DFT results

HSE06@PBE run on AgTaS3 (Pnma), (001) surface, 6.1 Å film finished: electron affinity = 4.66 eV
SCAN run on Sc3InN4 (C2/m), Ga substituting for In, 1 in 4 (remark: doubtful: it includes the strain energy of another functional's geometry) finished: substitution energy = -0.27 eV
PBEsol run on BiNiP (Pca21, #29), (100)-oriented surface, 12.0 Å film finished: work function = 4.21 eV
rVV10 run on NiCo2VSi2 (Pmn21, #31), (100)-oriented surface, 3.6 Å film finished: density of states within about 0.2 eV of the Fermi level = 0.883 states/eV per atom
PBE run on ordered PbS0.75Se0.25 (R-3m, #166), (11-20)-oriented surface, 8.6 Å film finished: surface energy = 0.24 J/m²
rev-vdW-DF2 run on orthorhombic GeS (Pnma), sheet, 2 layers finished: ionization potential = 5.09 eV [experiment: GeS (orthorhombic (GeS-type, Pnma)): ionisation energy 5.7 eV (photoemission)]
PBEsol run on trigonal tellurium (P3221, #154), point defect Bi_Te, 1 in 27 (remark: doubtful) finished: substitution energy = -0.13 eV
PET-MAD-S 1.6 (machine-learned potential) run on ordered Mg0.5Cd0.5Se (R3m, #160) finished: formation energy = -1.12 eV per atom